Simulation summary

r2SCAN+rVV10 shifted to the HSE06 gap predicts that C₃H₆AgClN₄ (Pnma) has a RI (long-wavelength limit) of 1.77, an electronic contribution to the dielectric constant of 3.15, a RI at 589 nm of 1.81, a static electronic birefringence of 0.201, a birefringence Δn at 589 nm of 0.212 and an Abbe no. of 32.

r2SCAN shifted to the HSE06 gap gives 75R-carborundum a RI (long-wavelength limit) of 2.50, an electronic contribution to the dielectric constant of 6.24, a RI at 589 nm of 2.57, a static electronic birefringence of 0.038, a birefringence Δn at 589 nm of 0.045 and an Abbe no. of 31. As measured, SiC (75-layer polytype, R3m) has a size of the birefringence of 0.0409 (doped, at 584 nm, interference fringes in a prism). As measured, SiC (phase not stated) has a refractive index of 2.65 (visible). As measured, SiC (α) has an electronic permittivity of 6.7 (from n squared).

r2SCAN+rVV10 shifted to the HSE06 gap gives C₁₁H₁₂ClN₃S₂ (P1̄) a RI (long-wavelength limit) of 1.91, an electronic contribution to the dielectric constant of 3.64, a RI at 589 nm of 2.00, a static electronic birefringence of 0.566, a birefringence Δn at 589 nm of 0.716 and an Abbe no. of 11.

r2SCAN+rVV10 shifted to the HSE06 gap gives (NH₄)₂SrFe(CN)₆·2H₂O (C2/c) a RI (long-wavelength limit) of 1.69, an electronic contribution to the dielectric constant of 2.84, a RI at 589 nm of 1.71, a static electronic birefringence of 0.030, a birefringence Δn at 589 nm of 0.033 and an Abbe no. of 39.

r2SCAN shifted to the HSE06 gap predicts that Ac2GeMoO8 (I-4) has a RI (long-wavelength limit) of 2.00, an electronic contribution to the dielectric constant of 4.01, a RI at 589 nm of 2.05, a static electronic birefringence of 0.050, a birefringence Δn at 589 nm of 0.058 and an Abbe no. of 31.

r2SCAN shifted to the HSE06 gap gives TlMnRuO₆ (P312) a RI (long-wavelength limit) of 2.83, an electronic contribution to the dielectric constant of 8.00, a RI at 589 nm of 3.52, a static electronic birefringence of 0.255, a birefringence Δn at 589 nm of 0.566 and a photon energy at which the direct absorption coefficient reaches 1 μm⁻¹ of 2.18 eV.

r2SCAN shifted to the HSE06 gap gives Dy₃CuSnS₇ (P6₃) a RI (long-wavelength limit) of 2.60, an electronic contribution to the dielectric constant of 6.77, a RI at 589 nm of 2.78, a static electronic birefringence of 0.018, a birefringence Δn at 589 nm of 0.034 and a photon energy at which the direct absorption coefficient reaches 1 μm⁻¹ of 2.76 eV.

r2SCAN+rVV10 shifted to the HSE06 gap gives CsNaTcBr₆ (P3̄1c) a RI (long-wavelength limit) of 1.86, an electronic contribution to the dielectric constant of 3.46, a RI at 589 nm of 1.96, a static electronic birefringence of 0.006, a birefringence Δn at 589 nm of 0.020 and an Abbe no. of 9.6.

r2SCAN+rVV10 shifted to the HSE06 gap gives Tl₅Nb₂S₄Br₉ (Immm) a RI (long-wavelength limit) of 2.34, an electronic contribution to the dielectric constant of 5.47, a RI at 589 nm of 2.47, a static electronic birefringence of 0.125, a birefringence Δn at 589 nm of 0.173 and a photon energy at which the direct absorption coefficient reaches 1 μm⁻¹ of 3.09 eV.

r2SCAN+U shifted to the HSE06 gap gives Mg₂MnF₆ (P3̄1m) a RI (long-wavelength limit) of 1.42, an electronic contribution to the dielectric constant of 2.02, a RI at 589 nm of 1.43, a static electronic birefringence of 0.011, a birefringence Δn at 589 nm of 0.011 and an Abbe no. of 100.

r2SCAN+rVV10 shifted to the HSE06 gap predicts that Cs₂SnBr₅F (I4mm) has a RI (long-wavelength limit) of 1.81, an electronic contribution to the dielectric constant of 3.28, a RI at 589 nm of 1.86, a static electronic birefringence of 0.039, a birefringence Δn at 589 nm of 0.042 and an Abbe no. of 19.

r2SCAN+U+rVV10 shifted to the HSE06 gap predicts that alpha-cobaltous iodide has a RI (long-wavelength limit) of 2.30, an electronic contribution to the dielectric constant of 5.28, a RI at 589 nm of 2.44, a static electronic birefringence of 0.071, a birefringence Δn at 589 nm of 0.083 and a photon energy at which the direct absorption coefficient reaches 1 μm⁻¹ of 2.92 eV.

r2SCAN shifted to the HSE06 gap gives Pd(BF₄)F (P4/n) a RI (long-wavelength limit) of 1.60, an electronic contribution to the dielectric constant of 2.55, a RI at 589 nm of 1.65, a static electronic birefringence of 0.320, a birefringence Δn at 589 nm of 0.412 and an Abbe no. of 14.

r2SCAN+U shifted to the HSE06 gap gives MgMoF5 (C2/c) a RI (long-wavelength limit) of 1.53, an electronic contribution to the dielectric constant of 2.34, a RI at 589 nm of 1.54, a static electronic birefringence of 0.023, a birefringence Δn at 589 nm of 0.023 and an Abbe no. of 55.

r2SCAN+rVV10 shifted to the HSE06 gap gives Na₂Pb₃NpS₆ (C2/m) a RI (long-wavelength limit) of 2.68, an electronic contribution to the dielectric constant of 7.18, a RI at 589 nm of 2.95, a static electronic birefringence of 0.141, a birefringence Δn at 589 nm of 0.212 and a photon energy at which the direct absorption coefficient reaches 1 μm⁻¹ of 2.29 eV.

r2SCAN+rVV10 shifted to the HSE06 gap gives Bi₂Te₃ (dibismuth tritelluride) (R3m) a RI (long-wavelength limit) of 4.52, an electronic contribution to the dielectric constant of 20.4, a RI at 589 nm of 6.55, a static electronic birefringence of 0.068, a birefringence Δn at 589 nm of 0.295 and a photon energy at which the direct absorption coefficient reaches 1 μm⁻¹ of 1.22 eV. As measured, Bi2Te3 (R-3m) has an electronic permittivity of 50 (single crystal, along c, infrared optics). As measured, Bi2Te3 (phase not stated) has a refractive index of 9.2 (mean over infrared transmission region).